r2SCAN gives Cr3 Te4 in C2/m, #12 a bulk modulus B of 53 GPa. Measurements on it find a bulk modulus of 43 GPa (powder, synchrotron XRD in diamond anvil cell to 30 GPa).
PBEsol predicts that Nb1 P1 Rh1 in Pnma, #62 has an electrical resistivity of a square nanowire 8 nm wide at 300 K of 138.3 uOhm cm.
Meep, on PBEsol gives Bi6 Nb1 O12 in R3̄, #148 (gap: HSE06, wavelength: 365, period: 100, width: 30, height: 150) a wire-grid extinction ratio (ER) at λ = 365 nm of 14.7 dB and a wire-grid transmittance T at λ = 365 nm of 75 %.
r2SCAN+U predicts that Cl2 Cu5 O12 Se4 in P2₁/c, #14 has a bulk modulus B of 39 GPa.
r2SCAN gives Ba3 Ga2 Ge2 in Immm, #71 a r2SCAN resistivity of a square wire of width 8 nm at 300 K of 66.1 uOhm cm.
HSE06 predicts that C3 Dy2 N6 in C2/m, #12 (remark: 4f levels left out) has a calculated Eg of 3.5 eV.
HSE06 predicts that Br6 Rb2 Sb1 Tl1 in Fm3̄m, #225 has a calculated Eg (direct) of 1.25 eV.
r2SCANh gives n = 3 Ruddlesden–Popper Sr₄Ti₃O₁₀ a formation energy of -3.4 eV atom⁻¹.
r2SCAN with independent particles and r2SCAN's gap, at 589 nm predicts that CsPaO3 in Pm-3m (gap: own, wavelength: 589, thickness: 500) has a refractive index at 589 nm (for photon energies below the direct gap) of 2.25 and a birefringence at 589 nm (if below the direct band gap) of 0.000.
r2SCAN+rVV10 predicts that As1 Ba4 Br2 S1 in P2/m, #10 has a magnetic moment of 0.0 μB per atom.
r2SCAN gives the (100) surface plane of pyrite-type nickel diarsenide (non-spin-polarized) a surface energy γ of 0.8 J/m2.
r2SCAN+rVV10 gives Si1 Sn1 Te3 in C2/m, #12 a mean atomic volume of 33 Å^3/atom.